Calculated properties

VTaN₂ [P4/mmm, #123] was studied in PBEsol, where its D_calc equals 11.24 g/cm³, its average nearest-neighbor distance ⟨dNN⟩ equals 2.121 Å, its unit-cell parameter a equals 3.009 Å, its c equals 4.242 Å and its mean distance between the tantalum site and the 6 closest atoms equals 2.125 Å.
Within PBE+D3(BJ), Sn2SSe3 [P3m1] is found to have a D_calc of 5.935 g/cm³, an average nearest-neighbor distance ⟨dNN⟩ of 2.751 Å, a unit-cell parameter a of 3.769 Å, a c of 11.52 Å and a mean distance between the tin site and the 6 closest atoms of 2.766 Å.
ReSSe [R3m, #160] was studied in r²SCAN+D3(BJ), where its D_calc equals 8.755 g/cm³ and its average nearest-neighbor distance ⟨dNN⟩ equals 2.425 Å.
Within PBEsol, CsCl-type RuTi is found to have a D_calc of 8.745 g/cm³, an average nearest-neighbor distance ⟨dNN⟩ of 2.639 Å, a unit-cell parameter a of 3.047 Å and a mean distance between the titanium site and the 8 closest atoms of 2.639 Å. When it is measured, a = 3.07 Å (B2).
WTeO₆ [P4mm, #99] was studied in r2SCAN, where its D_calc equals 6.254 g/cm³, its average nearest-neighbor distance ⟨dNN⟩ equals 1.858 Å, its unit-cell parameter a equals 5.330 Å, its c equals 3.807 Å and its mean distance between the tellurium site and the 3 closest atoms equals 1.880 Å.
Pt₆FeMn [P4/mmm, #123] was studied in PBEsol, where its D_calc equals 18.45 g/cm³, its average nearest-neighbor distance ⟨dNN⟩ equals 2.721 Å, its unit-cell parameter a equals 3.862 Å, its c equals 7.730 Å and its mean distance between the platinum site and the 12 closest atoms equals 2.732 Å.
bixbyite In₂O₃ [Ia3̄, #206] (-1% (001) biaxial strain) was studied in r2SCAN, where its D_calc equals 7.065 g/cm³, its average nearest-neighbor distance ⟨dNN⟩ equals 2.136 Å, its shortest In–X distance (X in the first shell) equals 2.130 Å, its distance from indium to the furthest atom in its first coordination sphere equals 2.231 Å and its relative change in the (001) interplanar spacing equals 0.981 %. When unstrained In2O3 (D5_3, Ia-3) is measured, the density is 7.179 g/cm³.
Al₄Te₂SeS [Pm, #6] was studied in PBE, where its D_calc equals 3.371 g/cm³, its average nearest-neighbor distance ⟨dNN⟩ equals 2.502 Å, its unit-cell parameter a equals 6.155 Å, its b equals 3.978 Å, its c equals 9.540 Å and its angle between the a and c axes of the conventional cell equals 90.90 degrees.
In₂TeN [Ama2, #40] was studied in LDA, where its D_calc equals 6.038 g/cm³, its average nearest-neighbor distance ⟨dNN⟩ equals 2.440 Å, its unit-cell parameter a equals 6.119 Å, its b equals 11.44 Å, its c equals 11.67 Å and its mean distance between the nitrogen site and the 2 closest atoms equals 2.177 Å.
PdSi [Pm3̄m, #221] was studied in PBEsol, where its D_calc equals 8.099 g/cm³, its average nearest-neighbor distance ⟨dNN⟩ equals 2.617 Å, its unit-cell parameter a equals 3.021 Å and its mean distance between the palladium site and the 8 closest atoms equals 2.617 Å. When PdSi (Pnma) is measured, the density is 7.69 g/cm³.
PdCuIr4 [P4/mmm] was studied in PBE, where its D_calc equals 15.24 g/cm³, its average nearest-neighbor distance ⟨dNN⟩ equals 2.590 Å, its unit-cell parameter a equals 3.609 Å, its c equals 7.852 Å and its mean distance between the iridium site and the 10 closest atoms equals 2.809 Å.
Ruddlesden-Popper SnBa₂O₄ [I4/mmm, #139] was studied in PBEsol, where its D_calc equals 6.602 g/cm³, its average nearest-neighbor distance ⟨dNN⟩ equals 2.235 Å, its unit-cell parameter a equals 4.163 Å, its c equals 13.27 Å and its mean distance between the tin site and the 6 closest atoms equals 2.079 Å. Experimentally, it has a = 4.14, c = 13.295 Å (K2MgF4 type). Experimentally, SnBa2O4 (I4/mmm) has a density of 6.4 g/cm³ (nanostructure, experimental, nanocrystalline powder, hydrostatic in toluene).
TlSbZr2O6 [Amm2] was studied in PBEsol, where its D_calc equals 7.003 g/cm³, its average nearest-neighbor distance ⟨dNN⟩ equals 2.092 Å, its unit-cell parameter a equals 8.227 Å, its b equals 5.813 Å, its c equals 5.994 Å and its mean distance between the zirconium site and the 4 closest atoms equals 2.050 Å.
A15 PdV₃ was studied in LDA, where its D_calc equals 8.244 g/cm³, its average nearest-neighbor distance ⟨dNN⟩ equals 2.424 Å, its unit-cell parameter a equals 4.709 Å and its mean distance between the palladium site and the 12 closest atoms equals 2.633 Å. In the lab, PdV3 (Pm-3n) shows a = 4.828 Å (diffraction).
Sn4SSeTe2 [Pm] was studied in r2SCAN, where its D_calc equals 5.715 g/cm³, its average nearest-neighbor distance ⟨dNN⟩ equals 2.771 Å, its unit-cell parameter a equals 6.511 Å, its b equals 4.185 Å, its c equals 8.967 Å and its angle between the a and c axes of the conventional cell equals 90.55 degrees.
Within PBE, Zr₃CN₂ [P3̄m1, #164] is found to have a D_calc of 6.962 g/cm³, a unit-cell parameter a of 3.283 Å and a mean distance between the zirconium site and the 6 closest atoms of 2.319 Å.